DFT results

| Crystal | Symmetry | Case | Method | Remark | Result | experimental value |
|---|---|---|---|---|---|---|
| CaI2 | - | sheet | PBE | - | CBM effective mass 0.67 mₑ | - |
| Pb₂HfZrO₆ | P4mm, tetragonal | - | PBEsol | - | direction-averaged hole mass mh (harmonic mean) 0.575 mₑ | - |
| Ba₃Ti₂SnO₉ | Amm2, orthorhombic | - | MACE-MPA-0 (machine-learned potential) | - | formation energy from the elements -2.92 eV/atom | - |
| CoGe | Pm-3m | on the lattice of CoFe | PBEsol | doubtful | net spin moment 0.25 μ_B/atom | - |
| A15 Mo₃Ga | - | at 4.5 GPa | LDA | - | DOS within ~0.2 eV of EF 0.428 states/eV per atom | - |
| VAsO5 | P-1 | +3% biaxial strain in the (001) plane | MACE-MPA-0+D3(BJ) (machine-learned potential) | - | strain energy 10.06 meV atom⁻¹; direction-averaged in-plane stress σip (positive for tension) 3.414 GPa | - |
| RuB2 | Pmmn | +2.4% biaxial strain in the (001) plane, other dimensions held | LDA | - | DOS within ~0.2 eV of EF 0.219 states/eV per atom | - |
| AlB5N5P | P3m1 | at 8 GPa | r2SCAN+D3(BJ) | - | computed band gap 0.00 eV | - |
| BaAl2SnO6 | P4/mmm | at 1.5 GPa | PBEsol | - | average volume per atom 10.6 A^3/atom | - |
| Ti₃Co₃Ge₂Si | P6̄, hexagonal | - | PBE | - | formation energy from the elements -0.60 eV/atom | - |
| InGaS₃ | R3̄, rhombohedral | under uniaxial strain of +1.5% in the [0001] direction | PBE | - | average volume per atom 20.9 A^3/atom | - |
| tetragonal CsO₂ | I4/mmm, tetragonal | ε_biax = -1% in the (001) plane | AM05 | - | DOS within ~0.2 eV of EF 2.294 states/eV per atom; avg. Fermi velocity vF 0.940 10⁵ m/s; strain energy 1.099 meV atom⁻¹; direction-averaged in-plane stress σip (positive for tension) -0.477 GPa | - |
| ZrCd3 | Pm-3m | - | AM05 | - | DOS within ~0.2 eV of EF 0.771 states/eV per atom; avg. Fermi velocity vF 4.037 10⁵ m/s | - |
| wurtzite CdS | - | under uniaxial strain of -2% in the [112̄0] direction | PBE+D3(BJ) | - | strain energy 1.441 meV atom⁻¹; σ (uniaxial, tension positive) -0.917 GPa | - |
| Sc | P6/mmm, hexagonal | - | PBE | - | bulk modulus B0 54 GPa | Sc (α, hcp, P63/mmc): bulk modulus = 56.7 GPa (300 K) |
| rutile SnO₂ | P4₂/mnm, tetragonal | - | GW (G0W0@LDA) | - | computed band gap 2.70 eV | band gap = 3.6 eV (300 K, optical) |
| In₂ScAlO₆ | P6̄m2, hexagonal | - | MACE-MPA-0 (machine-learned potential) | - | single-crystal elastic constant C44 81.12 GPa; VRH Poisson's ratio 0.311; speed of sound (longitudinal, polycrystalline) 6.835 km s⁻¹; aggregate shear-wave velocity VS 3.578 km s⁻¹; Debye temperature derived from elastic moduli 516.6 K | - |
| Hf₂S₃Se | P3m1, trigonal | - | LDA (VWN) | - | computed band gap 0.35 eV | - |
| CoPd₃Si₈ | R3̄m, rhombohedral | - | BLYP | - | DOS within ~0.4 eV of EF 0.275 states/eV per atom | - |
| SbVS4 | P3m1 | -3% biaxial strain in the (0001) plane, other dimensions held | vdW-DF-cx | - | DOS within ~0.2 eV of EF 0.446 states/eV per atom; spin polarization near EF 19.54 %; maximum site-projected spin moment 1.024 μB | - |
| Cu₂GaAlO₄ | P3̄m1, trigonal | under uniaxial strain of +0.5% in the [112̄0] direction | PBEsol | - | average volume per atom 10.5 A^3/atom | - |
| Mg₂Zn₃O₅ | Cm, monoclinic | ε_biax = -1.2% in the (001) plane | rigid-ion Morse (force field) | - | strain energy 1.236 meV atom⁻¹; direction-averaged in-plane stress σip (positive for tension) -1.413 GPa | - |
| GeSn₅N₈ | I4̄, tetragonal | - | r²SCAN | without LO-TO splitting | maximum zone-center phonon frequency (no LO-TO splitting) 766 cm⁻¹ | - |
| Sc₂AlIn₃N₆ | P2/m, monoclinic | - | PBEsol | - | average volume per atom 11.4 A^3/atom | - |